Compound  Symmetry  Case  Functional  Remark  Result  lab value
KBaBi  F4̄3m  -  DFT (PBEsol)  -  linear birefringence (e-ray index minus o-ray index) 0.000  -
LaSi₂NbO₈  I4̄m2  -  DFT (r2SCAN)  doubtful  hole conductivity effective mass (directional harmonic mean) 1.290 m_0  -
AgAuBr₂Cl₂  P1̄  -  r2SCAN+D3(BJ)  -  unit cell dimension a 4.114 Å; cell length b 6.696 Å; cell length c 12.02 Å; ρ_calc 5.697 g/cm^3; average distance from each atom to its closest neighbor 2.427 Å; shortest Au–neighbor distance in the first coordination shell 2.314 Å  -
Ca₂BiCl  R3̄m  -  PBEsol+D3  doubtful: it includes the strain energy of another functional's geometry  formation energy from the elements -1.43 eV atom⁻¹  -
SnGeSi  P3m1  +1% biaxial strain in the (0001) plane  DFT (r2SCAN)  -  N(E) within ~0.2 eV of E_F 0.029 states/eV per atom; energy difference ΔE with respect to the unstrained lattice 2.358 meV per atom; average of the two in-plane principal stresses (tension taken as positive) 1.433 GPa  -
rhombohedral graphite (carbon)  -  -  r2SCAN+rVV10  -  atomic volume 8.7 Å^3/atom  volume 8.74 Å³/atom (diffraction)
A15 elemental iron  -  -1.2% biaxial strain in the (001) plane  MEAM (force field)  without LO-TO splitting  highest optical phonon frequency at Γ 400 cm-1  -
Pb₂CdI₆  P3̄1m  at 3 GPa  CHGNet 0.3.0+D3(BJ) (machine-learned potential)  doubtful: it relaxed to a cell whose proportions differ from the given one's by over 8%  atomic volume 34.8 Å^3/atom  -